Simulation summary

According to DFT-PBEsol, a freestanding sheet of SSeSn (in the unit cell of WSSe) (remark: doubtful) has a work function Φ of 4.99 eV.

At the SevenNet-l3i5 (machine-learned potential) level, trigonal AgF2HLi2 [P-3m1] (ε_biax = -1.5% in the (0001) plane) shows a volume per atom of 10.5 Å^3/atom.

According to DFT (LDA), tetragonal GeSc2Se2Te2 [I-4m2] (ε_biax = -3.6% in the (001) plane) has an elastic strain energy of 37.90 meV atom⁻¹ and an avg. in-plane stress (+ = tension) of -7.556 GPa.

At the DFT-r2SCAN level, cubic O3SnSr [Pm-3m] (in the unit cell of SrTiO3) shows a Poisson's ratio (Hill) of 0.289, a speed of sound (longitudinal, polycrystalline) of 8.041 km s⁻¹, a polycrystalline shear wave velocity of 4.377 km s⁻¹ and a Debye temperature from elastic constants of 635.2 K.

At the AM05 level, hexagonal C2MgSc2 [P-6m2] (ε_biax = +0.5% in the (0001) plane) shows an elastic strain energy of 0.522 meV atom⁻¹ and an avg. in-plane stress (+ = tension) of 1.204 GPa.

According to LDA (VWN), cubic Sb [Pm-3m] (remark: doubtful) has a density of states within about 0.2 eV of the Fermi energy of 0.482 states/eV per atom.

According to r2SCAN+rVV10, WVS2Te2 [P3m1] (+3% biaxial strain in the (0001) plane) has a net spin moment of 0.18 μB per atom.

At the vdW-DF-cx level, tetragonal O6PbSnZr2 [P4/mmm] (remark: doubtful: it includes the strain energy of another functional's geometry) shows a heat of formation of -2.60 eV per atom.

When CTa (Fm-3m) is measured, the volume is 11.04 Å³/atom (diffraction). At the PET-OMat-S (machine-learned potential) level, rocksalt CTa shows a volume per atom of 11.2 Å^3/atom.

At the DFT-r2SCAN level, MgCdTe2 [P4/mmm] (-0.5% uniaxial strain along [001]) (remark: without LO-TO splitting) shows a highest-frequency Γ mode without LO–TO splitting of 148 cm-1.

In experiments on Si0.5Ge0.5 (diamond-type random alloy, Fd-3m), the highest zone-centre phonon is 490 cm⁻¹ (film, 300 K, Raman scattering). According to DFT-r2SCAN, orthorhombic GeSi [Pmm2] (+3% equibiaxial strain in (001), other strain components zero) (remark: without LO-TO splitting) has a highest-frequency Γ mode without LO–TO splitting of 446 cm-1.

At the PET-OMAD-S (machine-learned potential) level, BaCaNI [Pmm2] (remark: without LO-TO splitting) shows a highest-frequency Γ mode without LO–TO splitting of 415 cm-1.

At the rev-vdW-DF2 level, orthorhombic F3I [Cmc2_1] shows a harmonic mean of the directional hole effective masses of 1.441 m_e.

Measurements on InN (P63mc) find a Vickers hardness of 11.2 GPa. According to PBEsol+D3, zincblende InN has a G_VRH of 50.81 GPa, an E_VRH of 136.1 GPa, an energy relative to wurtzite of 11.36 meV atom⁻¹, a Poisson's ratio (Hill) of 0.339, a HV (empirical estimate) of 7.672 GPa and a speed of sound (longitudinal, polycrystalline) of 5.451 km s⁻¹.

As measured, SnO2 (P42/mnm) has a band gap of 3.6 eV (n-type). At the GW (G₀W₀@PBE) level, rutile SnO2 [P42/mnm] shows a calculated band-gap energy of 1.97 eV.

According to DFT-r2SCAN, orthorhombic C2Ge2PbSi3 [Cmm2] (at 5 gigapascals) has a density of states within about 0.2 eV of the Fermi energy of 0.239 states/eV per atom.

At the DFT-PBE level, rhombohedral OV [R-3m] shows a net spin moment of 0.00 μB per atom.

At the DFT-PBE level, monoclinic LaO7ScSi2 [C2] shows a volume per atom of 13.1 Å^3/atom.

At the SCAN level, cubic GeSi7 [P-43m] (ε_biax = -2.25% in the (001) plane) shows a calculated smallest valence-to-conduction band gap at the same k-point of 0.399 eV.

According to DFT-PBEsol, Hg3PbTe4 [Cm] has a heat of formation of -0.12 eV per atom.

At the DFT-PBE level, trigonal SSeZn2 [P3m1] (ε_biax = +1.5% in the (0001) plane) shows a relative change in the (0001) interplanar spacing of -0.849 %.

In experiments on Na3Sb (P63/mmc), the band gap is 1.1 eV (α). According to HSE06@PBE, hexagonal Na3Sb [P6_3/mmc] has a calculated band-gap energy of 1.02 eV.

When CoMnP (Pnma) is measured, the saturation moment per atom is 1 μB (approximate). According to DFT-PBEsol, orthorhombic CoMnP [Pnma] has a net spin moment of 0.96 μB per atom.

At the DFT-PBE level, monoclinic GeO8PbSi2 [Pm] shows a density of 6.441 g/cm³, a mean nearest-neighbor separation of 1.861 Å, a length of lattice vector a of 4.429 Å, a unit cell dimension b of 2.914 Å, a unit cell dimension c of 9.270 Å and a lattice parameter β (conventional cell) of 90.06 °.

At the DFT-PBE level, hexagonal BNbRu [P-62m] (in the unit cell of NbFeB) (remark: doubtful) shows a density of states within about 0.2 eV of the Fermi energy of 0.586 states/eV per atom.

At the r2SCAN+rVV10 level, trigonal Ga2NP [P3m1] (ε_biax = +1.5% in the (0001) plane) (remark: doubtful: it includes the strain energy of another functional's geometry) shows an elastic strain energy of 14.72 meV atom⁻¹.

According to DFT-r2SCAN, tetragonal NiRuSi4 [P4/mmm] has a density of states within about 0.2 eV of the Fermi energy of 0.329 states/eV per atom.

Experiment gives CuAl0.5Ga0.5O2 (alloy, R-3m) a band gap of 2.84 eV (optical absorption). At the DFT-HSE06 level, Cu2AlGaO4 [P312] shows a calculated band-gap energy of 2.97 eV.

When O2Ti (anatase, I41/amd) is measured, the smallest direct gap is 3.5 eV. At the GFN1-xTB (tight binding) level, O2Ti-II [Pbcn] shows a calculated smallest valence-to-conduction band gap at the same k-point of 2.035 eV.

According to MACE-MPA-0 (machine-learned potential), orthorhombic HfN4Ti2Zr [Cmme] has a volume per atom of 10.9 Å^3/atom.

When unstrained MoN (hexagonal) is measured, the density is 9.18 g/cm³ (theoretical (full) density). According to DFT-PBE, hexagonal MoN [P6_3/mmc] (ε_biax = +1.6% in the (0001) plane) has a length of lattice vector a of 2.904 Å, a unit cell dimension c of 11.29 Å, a density of 8.858 g/cm³, a mean nearest-neighbor separation of 2.177 Å, a shortest N–neighbor distance in the first coordination shell of 2.162 Å and a distance from nitrogen to the furthest atom in its first coordination sphere of 2.221 Å.

According to DFT-PBE, tetragonal Br6Cs2SnZn [I4/m] has a density of 4.342 g/cm³, a mean nearest-neighbor separation of 2.947 Å, a length of lattice vector a of 7.948 Å, a unit cell dimension c of 11.25 Å and an average nearest-neighbor distance at the 6-coordinate Sn site of 2.955 Å.